Calculated properties

| Compound | Space group | System | Method | Remark | Mean atomic volume [Å3/atom] | experiment |
|---|---|---|---|---|---|---|
| In2Ag3Cu3 | R-3m | +3% biaxial strain in the (10-10) plane | DFT-PBEsol | - | 16.1 | - |
| Ag4Sr2Ba | Immm | - | PET-OMat-S (machine-learned potential) | - | 31.7 | - |
| LuYSrF8 | C2/m | - | DFT-PBEsol | - | 12.8 | - |
| Ag2Sb2MnSe6 | C2/c | - | DFT-PBEsol | - | 22.7 | - |
| C5H8Te3 | C2/c | - | PET-MAD-S 1.6+D3(BJ) (machine-learned potential) | - | 15.8 | - |
| In4SbAs3Sn4S4 | R3m | - | DFT-PBEsol | - | 27.1 | - |
| Ir5Pt | Cmmm | - | DFT-PBEsol | - | 14.2 | - |
| In2Zn5S8 | I-4m2 | -0.8% uniaxial strain along [110] | PET-OMat-S+D3(BJ) (machine-learned potential) | - | 21.3 | - |
| Cu2FeGeSe4 | Pmn21 | - | DFT-PBEsol | not the ground state | 21.1 | - |
| ordered Mg0.4Zn0.6Se0.6Te0.4 | Cm | - | PET-OMAD-S+D3(BJ) (machine-learned potential) | - | 25.3 | - |
| ordered Cs2Tl2Te2Se0.5S0.5 | P-1 | -2.25% biaxial strain in the (001) plane | PET-OMat-S+D3(BJ) (machine-learned potential) | - | 41.7 | - |
| ordered Mg0.25Hg0.75S0.5Se0.5 | R3m | - | MS-B86bl | - | 27.5 | - |
| Cd4ZnS5 | I-4m2 | - | WC | - | 23.8 | - |
| BiBaSe2F | P4/nmm | +1% uniaxial strain along [110] | SevenNet-0 (machine-learned potential) | - | 27.9 | - |
| SiC | P-4m2 | -1% biaxial strain in the (001) plane | MEAM (force field) | - | 10.2 | unstrained SiC (24-layer polytype, R3m): volume 10.37 Å³/atom (diffraction) |
| CoTa2 | I4/mcm | +3% uniaxial strain along [110] | DFT-PBEsol | - | 15.2 | unstrained CoTa2 (I4/mcm): volume 15.49 Å³/atom (diffraction) |